Computed values

stannite-type CZTS | CHGNet 0.3.0 (machine-learned potential) | V/N 20.4 Å^3/atom [observed: Cu2ZnSnS4 (I-4): volume 20.02 Å³/atom (293 K, diffraction)]
lanthanum nickel germanide LaNiGe (space group I4_1md, no. 109) | DFT-PBEsol | lowest ω_opt(Γ) (< 0 if imaginary) 58.92 cm-1 | phonon resistivity ρph perpendicular to c at T = 300 K 90.69 uOhm cm | c-axis electron-phonon resistivity at 300 K 146.0 uOhm cm | electron-phonon coupling parameter 0.554 | 300 K electron mean free path 2.606 nm
scandium tin selenide Sc2SnSe4 (space group Fd-3m, no. 227) | hybrid DFT (HSE06) | theoretical band-gap energy 1.23 eV
SrLiBi intermetallic (space group P6_3/mmc, no. 194) | hybrid DFT (HSE06) | theoretical minimum direct band gap 1.212 eV | directionally averaged hole effective mass (harmonic mean) 0.144 m₀
Rb2CaCl2I2 (space group I4/mmm, no. 139), at p = 1.5 GPa | DFT-PBEsol | theoretical minimum direct band gap 4.201 eV
BeMg3SeTe3 (space group Cm, no. 8) | vdW-DF3-opt1 | formation energy from the elements -0.80 eV atom⁻¹
Mn2VAl3 (space group P4/mmm) | MACE-MPA-0 (machine-learned potential) | V/N 13.6 Å^3/atom
V6PtCd intermetallic (space group Pm-3, no. 200) | MS-PBEl (remark: doubtful: the average over energy may be far from the value at the Fermi level itself, and can even change the other way) | density of states N(E) averaged over approximately EF ± 0.2 eV 1.242 states/eV per atom